Task: estimate the r²SCAN result for thortveitite (scandium disilicate) in C2/m (temperature: 300).
Answer: κ<sub>L</sub>,c(300 K) from DFT (r2SCAN) + phonon BTE 11.02 W/(m K)
In experiments on it, the thermal conductivity is 9.3 W/(m K) (polycrystal, 295 K, steady-state thermoreflectance).

Q: What does G0W0@r2SCAN (with r2SCAN's spin-orbit coupling added) give for Hg<sub>2</sub>CsCl<sub>5</sub> in P2<sub>1</sub>/m?
A: The theoretical G0W0+SOC direct band gap is 4.96 eV and the lowest direct bandgap relative to the fundamental bandgap (one-shot GW with spin-orbit interaction) is 0.26 eV.

Q: What does r²SCAN give for ThOSe in P4/nmm?
A: The κ<sub>L</sub> along the highest-κ direction at room temperature (r2SCAN, BTE) is 8.67 W/(m K).

Task: estimate the r²SCAN result for Pb<sub>2</sub>TiO<sub>9</sub>As<sub>2</sub> in C2/c.
Answer: formation energy per atom -1.83 eV/atom

Q: What does r²SCAN give for the (001) surface of Lu4SiSe3 in I4/mmm?
A: The surface energy per unit area is 0.73 J/m².

Task: estimate the r²SCAN result for Bi<sub>3</sub>Ba<sub>7</sub>O<sub>2</sub> in I4/mmm.
Answer: ρ<sub>calc</sub> 6.30 g/cm^3, energy above the lowest-energy combination of other phases 28 meV per atom, energy of cohesion 3.93 eV/atom and DOS at E<sub>F</sub> 0.38 per eV per atom

Task: estimate the Boltzmann equation in r2SCAN, with Ac's mass set to 164.9 result for NpAc<sub>6</sub>O<sub>12</sub> in R-3 (temperature: 300, grain: 50, mass of: Ac, mass: 164.9) (remark: without scattering by spins).
Answer: b-direction κ<sub>ph</sub> at room temperature from the Peierls–Boltzmann equation at the r²SCAN level, with one element assigned a different atomic mass 4.25 W/(m K), phonon thermal conductivity in the c direction at room temperature from the BTE with r2SCAN force constants and one element assigned a different mass 4.95 W/(m K) and orientationally averaged lattice thermal conductivity κ<sub>lat</sub> with boundary scattering in 50 nm grains and the mass of one element changed (r²SCAN-BTE, T = 300 K) 2.37 W/(m K)

Q: What does r2SCAN with the gap of HSE06, with independent particles give for InCdAsS in R3m?
A: The maximum principal long-wavelength index of refraction is 2.90 and the Wemple–DiDomenico oscillator energy is 2.9 eV.

Q: What does r²SCAN give for wurtzite-stannite CdCu<sub>2</sub>SiSe<sub>4</sub>?
A: The formation energy per atom is -0.47 eV/atom.

Q: What does r2SCAN+U give for MnCrP<sub>2</sub>O<sub>8</sub> in P2<sub>1</sub>/m?
A: The volume per atom is 11.0 A^3/atom.

Q: What does r²SCAN give for the (210) surface of Ba6ThO8 in Fm-3m?
A: The surface energy per unit area is 0.69 J/m².

Q: What does HSE06, on the structure from r2SCAN+U, of the electrons alone, at long wavelengths give for CuGd<sub>3</sub>O<sub>6</sub> in P-1?
A: The birefringence is 0.381 and the refraction index is 2.177.

Task: estimate the HSE result for La<sub>2</sub>C<sub>3</sub>N<sub>6</sub> in R-3c.
Answer: formation energy per atom -0.80 eV/atom
Experimentally, La2C3N6 (phase not stated) has a formation enthalpy of -229 kcal/mol (298 K).

Task: estimate the HSE06, with r2SCAN's spin-orbit correction result for rutile germanium dioxide in P4<sub>2</sub>/mnm.
Answer: theoretical energy gap of the photodiode's absorbing layer 3.82 eV

Q: What does r²SCAN give for MgZn3Te4 in I-42m?
A: The formation energy per atom is -0.68 eV/atom.

Task: estimate the optB88-vdW result for lead(IV) sulfide (PbS<sub>2</sub>) in P6<sub>3</sub>mc.
Answer: formation energy per atom -0.05 eV/atom

Q: What does HSE give for magnesium tantalate (MgTa<sub>2</sub>O<sub>6</sub>) in Pbcn?
A: The volume per atom is 11.4 A^3/atom.
As measured, MgTa2O6 (P42/mnm) has a volume of 11.38 Å³/atom (diffraction).

Q: What does r2SCAN+rVV10 with the gap of HSE06, with independent particles give for AlInMgS<sub>4</sub> in I-4?
A: The n<sub>max</sub> at 1550 nm is 2.16.

Task: estimate the r²SCAN result for the (110) surface of germanium diselenide (GeSe<sub>2</sub>) in Fdd2.
Answer: surface energy per unit area 0.26 J/m²

Task: estimate the PBEsol, with HSE06's band energies result for SnZn<sub>2</sub>S<sub>4</sub> in I-4 (carriers: holes).
Answer: full-matrix-element hole mobility along the axis where it is largest 29 cm²/(V s), μ<sub>p</sub> in the basal plane of a uniaxial (tetragonal, trigonal or hexagonal) crystal 29 cm²/(V s), hole mobility μ<sub>h</sub> along the tetragonal, trigonal or hexagonal c axis 26 cm²/(V s), hole weighted mobility μ<sub>w</sub> (mobility × DOS mass^(3/2)) 40 cm²/(V s), momentum relaxation time τ<sub>m</sub> for holes 16 fs and magnitude of the Seebeck coefficient at a hole concentration of 10¹⁸ cm⁻³ in that model 520 μV K⁻¹

Q: What does r2SCAN, with independent particles give for Ga<sub>2</sub>FeMn in P4/mmm?
A: The film k at 365 nm is 3.00 and the film refractive index at 365 nm is 3.35.

Q: What does r²SCAN give for Ta<sub>3</sub>S<sub>4</sub> in P6<sub>3</sub>/m?
A: The B<sub>0</sub> is 102 GPa.

Task: estimate the r²SCAN result for the (201) surface of Zr<sub>4</sub>C<sub>3</sub>O in Cmmm.
Answer: surface energy per unit area 1.62 J/m²

Q: What does r²SCAN give for the (0001) surface of LuYO2(O2) in P3m1 (remark: may be polar)?
A: The surface energy per unit area is 1.20 J/m².

Task: estimate the r²SCAN result for the (112) surface of Ir<sub>2</sub>ThSi<sub>2</sub> in P4/nmm.
Answer: surface energy per unit area 1.72 J/m²

Task: estimate the r²SCAN result for VMg<sub>2</sub>O<sub>4</sub> in I4/mmm.
Answer: ρ<sub>calc</sub> 3.65 g/cm^3, energy above the lowest-energy combination of other phases 378 meV per atom and energy of cohesion 5.26 eV/atom
Experiment gives VMg2O4 (spinel, Fd-3m) a density of 3.66 g/cm³ (X-ray density).

Q: What does derived from AMSET without the carriers' screening of phonons (r2SCAN's bands fitted to HSE06's, with spin-orbit coupling), and from the phonons' Boltzmann equation (r2SCAN) give for GaLaSe<sub>2</sub> in Pm?
A: The peak n-type ZT at 900 K with the lattice thermal conductivity scaled from 300 K is 0.6911.

Task: estimate the r²SCAN result for the (120) surface of Zn5In2S8 in P2 (remark: may be polar).
Answer: surface energy per unit area 0.60 J/m²

Q: What does r²SCAN give for C15 Cr<sub>2</sub>Hf?
A: The ρ<sub>calc</sub> is 9.96 g/cm^3, the energy above the lowest-energy combination of other phases is 85 meV per atom, the energy of cohesion is 4.36 eV/atom and the DOS at E<sub>F</sub> is 0.43 per eV per atom.
When Cr2Hf (C14, P63/mmc) is measured, the density is 10.2 g/cm³.

Task: estimate the rev-vdW-DF2 result for diyttrium carbide electride in R-3m.
Answer: ρ<sub>calc</sub> 4.67 g/cm^3

Task: estimate the HSE06+D3 result for wurtzite magnesium telluride.
Answer: formation energy per atom -0.97 eV/atom
Experiment gives it a formation enthalpy of -209.2 kJ/mol (wurtzite, 298 K).

Q: What does a fit to the RPA's screening (on r2SCAN's bands) give for Rb<sub>2</sub>GeSe<sub>3</sub> in C2/m?
A: The screening parameter μ is 1.15 Å⁻¹.